Calculated properties

We ran DFT-LDA on LaScTe (P4/nmm, #129) and found that its V/N is 26.3 Å^3/atom.
When NaGeO$_6$I (P312, #149) (-3% biaxial strain in the (0001) plane, other dimensions held) is calculated with HSE06 hybrid DFT, the average nearest-neighbor distance ⟨d$_{NN}$⟩ is 1.917 angstrom, the shortest center-to-vertex distance in the I coordination polyhedron is 1.857 angstrom and the maximum first-shell I–neighbour separation r$_{max}$ is 1.857 angstrom.
When Cu$_2$Al (Fm$\bar{3}$m, #225) is calculated with HSE06 hybrid DFT, the density of states N(E) averaged over approximately E$_F$ ± 0.2 eV is 0.332 states/eV per atom and the average Fermi velocity is 12.94 10⁵ m/s.
We ran DFT-LDA on NiAs-type barium oxide (P6$_3$/mmc, #194) (remark: without LO-TO splitting) and found that its ω$_{max}$(Γ) is 440 cm-1. Experiment gives BaO (Fm-3m) a highest zone-centre phonon of 146 cm⁻¹ (infrared TO mode).
We ran DFT (PBEsol) on indium phosphide (InP) (-0.75% biaxial strain in the (110) plane) (remark: without LO-TO splitting) and found that its ω$_{max}$(Γ) is 300 cm-1. Experimentally, unstrained InP (zinc blende (B3), F-43m) has a highest zone-centre phonon of 306.9 cm⁻¹ (confocal micro-Raman).
When KTaAs2 (I-42d) is calculated with HSE06 hybrid DFT, the lattice parameter a is 7.121 angstrom, the c-axis lattice parameter is 10.77 angstrom, the ρ is 4.499 g/cm^3 and the average nearest-neighbor distance ⟨d$_{NN}$⟩ is 2.682 angstrom.
When tetragonal NbSbP2O10 (P4mm) (+0.8% biaxial strain in the (001) plane) is calculated with DFT (PBEsol) (remark: without LO-TO splitting), the ω$_{max}$(Γ) is 1126 cm-1.
When potassium fluoroselenite (KSeO$_2$F) (P2$_1$/m, #11) (-0.8% uniaxial strain along [100]) is calculated with r2SCAN meta-GGA, the minimum optical phonon frequency ω$_{min}$ at the Γ point (imaginary modes negative) is 47.47 cm-1.
We ran HSE06 hybrid DFT on MgCdTeS (Pm, #6) (remark: doubtful: it includes the strain energy of another functional's geometry) and found that its E$_f$ is -0.88 eV per atom.
When Ag$_2$MgHgF$_6$ (R3, #146) (on the lattice of Na2MgHgF6) is calculated with r2SCAN+SOC, the calculated lowest direct bandgap is 1.497 eV.
When HgZnSe$_2$ (I$\bar{4}$2d, #122) (at 4.5 GPa) is calculated with GAM, the V/N is 26.0 Å^3/atom.
We ran r2SCAN+SOC on La$_2$GaSi$_3$ (C2, #5) and found that its V/N is 22.2 Å^3/atom.
When GdTaO4 (P2/c) (+4.5% shear strain between [010] and [100]) is calculated with DFT (PBEsol), the minimum optical phonon frequency ω$_{min}$ at the Γ point (imaginary modes negative) is 104.4 cm-1.
We ran HSE06 hybrid DFT on Ba2InTaO6 (Fm-3m) and found that its V/N is 14.2 Å^3/atom.
When Ba$_2$AlInO$_5$ (Fmm2, #42) is calculated with r2SCAN meta-GGA, the orientationally averaged electronic relative permittivity ε$_r$,∞ is 3.910 and the long-wavelength index of refraction (isotropic average) is 1.977.
We ran DFT (PBEsol) on LiNiAl$_2$ (Fm$\bar{3}$m, #225) and found that its room-temperature resistivity is 4.9 μΩ·cm.
When TiTa$_4$Mo (C2/m, #12) is calculated with EAM (force field), the V/N is 17.5 Å^3/atom.
We ran Tersoff (force field) on Ge$_3$Si$_7$ (Imm2, #44) (-0.5% uniaxial strain along [010]) and found that its E$_{strain}$ is 0.237 meV per atom and its uniaxial stress σ (positive in tension) is -0.722 GPa.
When BaAuCu (P$\bar{6}$m2, #187) is calculated with PET-OMat-S (machine-learned potential), the K$_0$ is 44 GPa.
When LaCu$_2$GaGe (I4mm, #107) is calculated with HSE06 hybrid DFT, the V/N is 18.5 Å^3/atom.
When YInI4 (C2/m) is calculated with HSE06 hybrid DFT, the calculated energy gap is 1.79 eV.
When Sc$_2$TiZnC (P4/mmm, #123) is calculated with HSE06 hybrid DFT, the minimum optical phonon frequency ω$_{min}$ at the Γ point (imaginary modes negative) is 122.5 cm-1.
We ran G0W0+BSE on monoclinic calcium carbide-III and found that its lowest direct exciton binding energy is 0.789 eV and its BSE refractive index at 589 nm is 1.988. Measurements on CaC2 (phase not stated) find a refractive index of 1.75 (at 589 nm, tetragonal form).
When GeSi5 (Imm2) (+2% uniaxial strain along [001]) is calculated with GFN1-xTB (tight binding), the V/N is 22.5 Å^3/atom.
When EuInAlGe$_2$ (P3m1, #156) is calculated with HSE06 hybrid DFT (remark: doubtful), the density of states N(E) averaged over approximately E$_F$ ± 0.2 eV is 0.077 states/eV per atom.
When Ba3Cd3SbAs2H3 (R3) (on the lattice of Ba3Mg3SbAs2H3) is calculated with DFT (PBEsol) (remark: without LO-TO splitting), the ω$_{max}$(Γ) is 1047 cm-1.
We ran r2SCAN meta-GGA on Li2TlPO4 (I-42m) (-1.5% uniaxial strain along [100]) and found that its V/N is 12.5 Å^3/atom.
We ran optB88-vdW on Fe$_2$Co$_3$Sn (P$\bar{3}$m1, #164) (remark: doubtful: it includes the strain energy of another functional's geometry) and found that its E$_f$ is 0.03 eV per atom.
When SrZn$_4$Si$_3$ (P4/mmm, #123) is calculated with r2SCAN meta-GGA, the V/N is 18.1 Å^3/atom.
We ran DFT (PBEsol) on MgHg$_7$SSe$_7$ (P3m1, #156) and found that its V/N is 28.1 Å^3/atom.
When LaPtGe$_2$Si (I4mm, #107) is calculated with DFT (PBEsol) (remark: without LO-TO splitting), the ω$_{max}$(Γ) is 371 cm-1.
When Sr$_2$Rh$_3$Sn (R$\bar{3}$m, #166) is calculated with rev-vdW-DF2, the calculated energy gap is 0.00 eV.